Simulation summary

CoFeLa2Si2 (No. 115) was studied in PBE, where its minimum optical phonon frequency ω_min at the Γ point (imaginary modes negative) equals 96.40 cm⁻¹.
Within PBEsol, β-cristobalite-type germanium dioxide (No. 122) is found to have a minimum optical phonon frequency ω_min at the Γ point (imaginary modes negative) of 140.3 cm⁻¹, an average ε∞ of 2.792, a directionally averaged long-wavelength refractive index of 1.671 and an optical birefringence (extraordinary minus ordinary) of 0.012. As measured, GeO2 (P42/mnm) has an electronic permittivity of 4.4 (along c). As measured, GeO2 (amorphous) has a refractive index of 1.61 (at 587.1 nm). As measured, GeO2 (hexagonal, P3121) has a size of the birefringence of 0.04.
Sn2GeC (No. 156) was studied in SevenNet-l3i5 (machine-learned potential), where its formation enthalpy equals 0.61 eV per atom.
Within PBEsol, HgAc4LiGe2 (No. 166) (uniaxial strain ε = +2% along [0001]) is found to have an atomic volume of 29.7 Å^3/atom.
Within CHGNet 0.3.0 (machine-learned potential), VTa3O8 (No. 10) is found to have an atomic volume of 12.2 Å^3/atom.
ordered Cd0.5Zn0.5Se0.5S0.5 (No. 25) ((001) plane strained biaxially by -3%, remaining dimensions unchanged) was studied in LDA (VWN), where its calculated Eg^dir equals 0.747 eV. In the lab, Cd0.5Zn0.5Se0.5S0.5 (wurtzite, P63mc) shows a band gap of 2.43 eV (film, 300 K, optical transmission).
Within PBEsol, ordered CuGa0.5Al0.5O2 (No. 164) (ε_biax = +1% in the (0001) plane) is found to have a unit-cell parameter a of 2.941 angstrom, a length of lattice vector c of 11.32 angstrom, a density ρ of 5.635 g/cm^3, an avg. NN distance rNN of 1.877 angstrom, a minimum distance from Al to its nearest neighbors of 1.941 angstrom and a maximum first-shell bond length around aluminum of 1.941 angstrom.
Ag3Mn (No. 25) was studied in PBEsol (remark: doubtful), where its average Fermi velocity equals 5.305 10⁵ m/s.
AlIn2As3 (No. 119) (ε_biax = -1.2% in the (110) plane) was studied in PBE, where its ε⊥ (normal to the (110) plane) equals 1.202 %.
Within MACE-MPA-0+D3(BJ) (machine-learned potential), magnesium germanium nitride (No. 160) (ε_biax = -0.8% in the (0001) plane) is found to have a strain energy of 1.507 meV atom⁻¹ and a ⟨σ∥⟩ (tension positive) of -2.509 GPa.
Sr3O2Se (No. 164) was studied in HSE06@PBE, where its calculated Eg^dir equals 2.897 eV.
GaInMg3O6 (No. 160) was studied in SevenNet-l3i5 (machine-learned potential), where its second-order elastic constant C44 equals 50.31 GPa, its νH equals 0.323, its isotropic aggregate VP equals 6.685 km s⁻¹, its polycrystalline transverse sound velocity equals 3.416 km s⁻¹ and its elastic Debye temperature θD equals 495.2 K.
WSSe (No. 164) was studied in LDA, where its B0 equals 68 GPa.
L12 TaCo3 (Pm-3m) was studied in PBEsol, where its minimum optical phonon frequency ω_min at the Γ point (imaginary modes negative) equals 172.6 cm⁻¹.
Within PBE, AlGa2P3 (No. 119) is found to have a static εr of 12.0.
TaHf2NbC4 (Pmmm) was studied in PET-OMat-S (machine-learned potential), where its minimum optical phonon frequency ω_min at the Γ point (imaginary modes negative) equals -308.2 cm⁻¹.
Within PBE+D3(BJ), ordered MoS0.75Se0.75Te0.5 (No. 6) is found to have an atomic volume of 19.7 Å^3/atom.
PtSeTe (No. 156) (ε_biax = -3.6% in the (10-10) plane) was studied in optB88-vdW, where its electronic density of states near the Fermi level (within about 0.2 eV) equals 0.352 states/eV per atom, its strain energy equals 18.47 meV atom⁻¹ and its ⟨σ∥⟩ (tension positive) equals -3.683 GPa.
Within optB88-vdW, TiGeSi (Fdd2) is found to have a formation enthalpy of -0.33 eV per atom.
C14 Fe2Ti (ε_biax = -1.5% in the (0001) plane) was studied in EAM (force field), where its atomic volume equals 13.0 Å^3/atom. Measurements on unstrained Fe2Ti (P63/mmc) find a volume of 13.00 Å³/atom (diffraction).
Within HSE06@PBE, MgHgSe2 (R3m) is found to have a calculated electronic band gap of 1.08 eV.
InLa2 (No. 194) (ε_biax = +3% in the (0001) plane) was studied in r2SCAN, where its electronic density of states near the Fermi level (within about 0.2 eV) equals 1.416 states/eV per atom, its strain energy equals 16.29 meV atom⁻¹ and its ⟨σ∥⟩ (tension positive) equals 2.532 GPa.
SnSSe (No. 164) ((0001) plane strained biaxially by -2.4%, remaining dimensions unchanged) was studied in PBE+D3(BJ) (remark: doubtful), where its average ε∞ equals 10.46.
Within PBEsol, a free-standing 2D crystal of GeBi2S2Te2 (isotropic in-plane strain of +0.5%) is found to have a work function Φ of 5.31 eV.
Within MACE-MPA-0+D3(BJ) (machine-learned potential), a free-standing 2D crystal of tungsten disulfide (uniaxial strain εyy = +0.5%, y in-plane and ⊥ shortest lattice vector) is found to have a minimum optical phonon frequency ω_min at the Γ point (imaginary modes negative) of 266.6 cm⁻¹.
ordered MoS1.5Te0.5 (No. 44) was studied in PBE+D3(BJ), where its formation enthalpy equals -0.80 eV per atom.
Within HSE06@PBE, Ga4InAlN6 (No. 8) ([100]–[010] shear strain: +2.25%) is found to have a calculated Eg^dir of 2.624 eV.
MgCdZnO3 (P3m1) (-1% biaxial strain in the (11-20) plane) was studied in LDA, where its calculated electronic band gap equals 1.05 eV.
Within LDA, β-SnSe (Cmcm) is found to have an atomic volume of 25.1 Å^3/atom. When SnSe (Fm-3m) is measured, the volume is 27.27 Å³/atom (diffraction).
Within r²SCAN+rVV10, ordered Si2.5Ge0.5C2 (No. 160) is found to have a unit-cell parameter a of 3.041 angstrom and an avg. NN distance rNN of 1.932 angstrom.
YScO3 (No. 161) (uniaxial strain ε = -0.75% along [0001]) was studied in PBEsol, where its average electron effective mass equals 1.01 m0.
ordered In0.25Al0.75P (No. 156) was studied in PBEsol, where its harmonic mean of the directional hole effective masses equals 0.355 m0.